Computed values

HSE06 run on CaTiO3 [R-3, no. 148] finished: E_form = -3.24 eV atom⁻¹ [expt.: CaTiO3 (perovskite, Pnma): formation enthalpy -1658.5 kJ/mol (298 K)]
r2SCAN+rVV10 run on TiRuO4 [I41md, no. 109] finished: E_form = -2.27 eV atom⁻¹
r2SCAN+rVV10 run on Cs2MgFe(CN)6 [Fm-3m, no. 225], nonmagnetic calculation finished: G-modulus = 18 GPa, Young's modulus = 49 GPa
r2SCAN run on K2NiVF6 [Fm-3m] finished: E_form = -2.86 eV atom⁻¹
r2SCAN run on RbNbF6 [Fm-3m] finished: average volume per atom = 26.2 Å3/atom
HSE06 run on Pb2ZnTeO6 [C2/m] finished: calculated band gap E_g = 2.83 eV
r2SCAN+U run on SrCo3O6 [Cm, no. 8] finished: largest site-resolved magnetic moment = 1.03 μB, volume magnetization μ_0M = 0.00 T, E(lowest non-FM order) − E(FM) = -6 meV per magnetic atom
r2SCAN run on TlMo6Se6S2 [R-3, no. 148] finished: E_form = -0.66 eV atom⁻¹
HSE06 run on Cs3AuSe [P4/nmm, no. 129] finished: calculated minimum direct band gap = 2.11 eV
r2SCAN run on LiB2C2 [Pnnm, no. 58] finished: magnetic moment per atom = 0.00 Bohr magnetons per atom
r2SCAN+U run on Ba2CoPtO6 [P-3m1, no. 164] finished: E_form = -1.87 eV atom⁻¹
r2SCAN+rVV10 run on NaBa2AgP2 [P-6m2] finished: E_form = -0.89 eV atom⁻¹
r2SCAN+U run on BaMnCl5 [Pmmm] finished: calculated band gap E_g = 1.24 eV
an optimally tuned hybrid with spin-orbit coupling run on CaMg4ZnP4 [P3m1, no. 156] finished: calculated band gap E_g = 2.19 eV
r2SCAN run on LaZrPN4 [P21/m, no. 11] finished: density ρ = 5.74 g/cm^3, decomposition energy (negative if stable) = 42 meV atom⁻¹, cohesive energy E_c = 6.05 eV atom⁻¹
r2SCAN+D4 run on Se2IBr2Cl [R3, no. 146] finished: E_form = -0.05 eV atom⁻¹
r2SCAN run on K2LaIO6 [P-31c, no. 163] finished: r2SCAN electronic dielectric constant = 2.84
r2SCAN+rVV10 run on chalcopyrite CuBS2 finished: E_form = -0.46 eV atom⁻¹
r2SCAN run on LaAlGe [I41md] finished: density ρ = 5.60 g/cm^3, decomposition energy (negative if stable) = -77 meV atom⁻¹, cohesive energy E_c = 4.60 eV atom⁻¹, DOS at E_F = 0.12 per eV per atom
r2SCAN run on Sc3In5Sn4 [Pmmm, no. 47] finished: G-modulus = 23 GPa, Young's modulus = 63 GPa
PBEsol run on W2MnB2 [P4/mbm, no. 127] finished: E_form = -0.45 eV atom⁻¹
PBE run on Ti7N8 [Fm-3m, no. 225] finished: magnetic moment per atom = 0.00 Bohr magnetons per atom
r2SCAN+rVV10 run on Ag6Mo10O33 [P-1] finished: density ρ = 5.57 g/cm^3, decomposition energy (negative if stable) = 13 meV atom⁻¹, cohesive energy E_c = 5.29 eV atom⁻¹ [expt.: density 5.26 g/cm³ (single crystal, X-ray density)]
HSE06 run on Zn2PdO4 [Imma, no. 74] finished: calculated band gap E_g = 1.52 eV
DD-r2SCANH with spin-orbit coupling run on CsPF6 [Pa-3] finished: DD-r2SCANH minimum direct gap minus fundamental gap = 0.08 eV
r2SCAN+U run on ZnMnCrO4 [C2/c, no. 15] finished: average volume per atom = 10.5 Å3/atom
r2SCAN+U run on LiNbO3-type NiTiO3 finished: energy by which the lowest altermagnetic ordering is favored over its best non-AM competitor = 2.5 meV per magnetic atom
HSE06 run on CuInSnS4 [Imma] finished: calculated minimum direct band gap = 1.53 eV [expt.: CuInSnS4 (I-4): band gap 1.4 eV (nanostructure, UV-vis absorption)]
r2SCANh run on PbFCl-type EuOCl finished: average volume per atom = 17.7 Å3/atom [expt.: volume 17.54 Å³/atom (diffraction)]
r2SCAN run on Li2Ni3Te2O12 [R-3, no. 148] finished: density ρ = 5.56 g/cm^3, decomposition energy (negative if stable) = -14 meV atom⁻¹, cohesive energy E_c = 4.21 eV atom⁻¹
PBE run on MnNb3O6 [Immm, no. 71] finished: density ρ = 5.98 g/cm^3, decomposition energy (negative if stable) = 94 meV atom⁻¹, cohesive energy E_c = 6.55 eV atom⁻¹, DOS at E_F = 0.39 per eV per atom
r2SCAN run on RbVP2S7 [C2] finished: average volume per atom = 24.9 Å3/atom